We ran DFT-r2SCAN on Co4Nb2W3 [P-3m1, No. 164] and found that its volume is 14 Å³/atom. When CdMgSe2Te4Zn4 [C222, No. 21] (+3.6% shear strain between [100] and [010]) is calculated with DFT-PBEsol (remark: doubtful), the mean electronic relative permittivity is 8.050 and the long-wavelength refractive index (mean over directions) is 2.837. We ran TM on ordered Ga0.25Al0.75N [R-3m, No. 166] (-2% biaxial strain in the (0001) plane) and found that its theoretical band gap is 3.4 eV. Measurements on Ga0.25Al0.75N (alloy, P63mc) find a band gap of 5.2 eV (film, doped, 295 K, photoluminescence). We ran r2SCAN+SOC on AsCl5Fr2 [I4mm, No. 107] (-0.75% biaxial strain in the (001) plane) and found that its theoretical smallest direct gap is 3.646 eV. We ran DFT-r2SCAN on V3Nb3Ir2 [R32] and found that its density is 11.06 g/cm³, its mean distance to the nearest neighbour is 2.546 Å, its lattice constant a is 7.019 Å, its lattice constant c is 8.614 Å and its mean distance from the V site to its 14 nearest neighbours is 2.880 Å. When Ga3NiSr [I4mm, No. 107] is calculated with DFT-HSE06, the lowest optical phonon at the zone centre (negative if imaginary) is 92.75 cm⁻¹. We ran DFT (LDA) on CsPbTlCl6 [P312] (remark: doubtful: it relaxed to a cell whose proportions differ from the given one's by over 8%) and found that its bulk modulus is 12 GPa. When PdSb2Sn [Cmmm, No. 65] is calculated with DFT-r2SCAN, the lowest optical phonon at the zone centre (negative if imaginary) is 51.05 cm⁻¹. We ran DFT-PBEsol on Al5BHf3 [R32, No. 155] and found that its density of states within about 0.4 eV of the Fermi level is 0.385 states/eV per atom, its shear modulus (Hill average) is 64.51 GPa, its Young's modulus (Hill average) is 165.1 GPa, its highest zone-centre vibration of the computed cell is 469.4 cm⁻¹, its Poisson's ratio (Hill average) is 0.279 and its longitudinal speed of sound in a polycrystal is 5.190 km/s. We ran r2SCAN+SOC on CdIn2MgPt2 [P-4m2, No. 115] (+2% biaxial strain in the (001) plane, other dimensions held) and found that its density of states within about 0.2 eV of the Fermi level is 0.420 states/eV per atom. We ran HSE12 on Sc6As2PSb3 [C2/m] and found that its density of states within about 0.4 eV of the Fermi level is 0.113 states/eV per atom. We ran DFT-r2SCAN on fergusonite LuNbO4 [C2/c] (+2.4% uniaxial strain along [100], other dimensions held) and found that its static dielectric constant is 21. As measured, unstrained LuNbO4 (C2/c) has a static permittivity of 17.4 (ceramic, microwave frequency (GHz)). When LiYAuIn [F-43m] is calculated with DFT-PBEsol (remark: without LO-TO splitting), the highest zone-center phonon is 319 cm-1. We ran DFT-HSE06 on FePb2 [P42/mnm] (remark: not the ground state) and found that its theoretical band gap is 0.0 eV. When CaIrRh [Imma, No. 74] is calculated with DFT-HSE06, the elastic Debye temperature is 331.9 K. We ran DFT-HSE06 on rock-salt InN [Fm-3m, No. 225] (+2.25% shear strain between [110] and [001]) and found that its theoretical band gap is 1.0 eV. As measured, unstrained InN (P63mc) has a band gap of 0.7 eV (photoluminescence). We ran DFT-PBEsol on CoNPdPt2 [P4/mmm, No. 123] and found that its volume is 13 Å³/atom. When In4I2BrCl [Cm] is calculated with DFT-r2SCAN, the theoretical band gap is 0.0 eV. When AgCuHfIn [F-43m, No. 216] is calculated with OFR2, the formation energy is -0.1 eV/atom. We ran DFT-HSE06 on wurtzite SZn [P6_3mc, No. 186] (+1.5% shear strain between [0001] and [1-100]) and found that its theoretical band gap is 3.4 eV. Measurements on unstrained SZn (2H, P63mc) find a band gap of 3.91 eV (2 K, gap at Gamma). When Si2TaW [Amm2, No. 38] is calculated with WC, the theoretical band gap is 0.0 eV. When AgAu3Br3I [Cm] is calculated with PET-OMat-S (machine-learned potential), the formation energy is -0.2 eV/atom. When InGa2Zn [P4/mmm] is calculated with WC, the formation energy is 0.1 eV/atom. We ran DFT (LDA) on Ti2N2O [I4/mmm] (remark: doubtful) and found that its electron effective mass is 0.22 m_e. We ran DFT-HSE06 on Ba2Zn2OSe2F2 [I4/mmm] and found that its lowest optical phonon at the zone centre (negative if imaginary) is 38.70 cm⁻¹. We ran DFT-PBEsol on Cu3Au-type Ir3Sc and found that its volume is 15 Å³/atom. When AgCl6Ta [R-3, No. 148] (at 0.5 GPa) is calculated with DFT-HSE06, the lattice constant a is 6.396 Å, the lattice constant c is 17.50 Å, the density is 4.030 g/cm³, the mean distance to the nearest neighbour is 2.405 Å, the shortest distance from Cl to its first shell of neighbours is 2.353 Å and the longest distance from Cl to its first shell of neighbours is 2.353 Å. We ran SevenNet-l3i5+D3(BJ) (machine-learned potential) on Ga4SnBi2Se [I-42m] (remark: without LO-TO splitting) and found that its highest zone-center phonon is 203 cm-1. We ran DFT-r2SCAN on ordered HgSe0.8Te0.2 [R-3m, No. 166] and found that its volume is 25 Å³/atom. When SnSi3 [P-3m1] is calculated with DFT-PBEsol (remark: without LO-TO splitting), the highest zone-center phonon is 466 cm-1. We ran HSE06+D3(BJ) on S4SnTe [P2/m, No. 10] and found that its volume is 22 Å³/atom. We ran DFT-r2SCAN on Mo9TaTi2 [Immm, No. 71] and found that its mean distance from Ta to its 14 nearest neighbours is 2.926 Å.